α-SnS in Pnma, -2.25% biaxial strain in the (001) plane | PET-OMat-S (machine-learned potential) | average volume per atom 25.4 Å³ per atom [expt.: unstrained SnS (Pnma): volume = 24.54 Å³/atom (diffraction)]
rhombohedral CsLi2BiBr6 in R-3 | HSE06 | calculated minimum vertical band gap 4.308 eV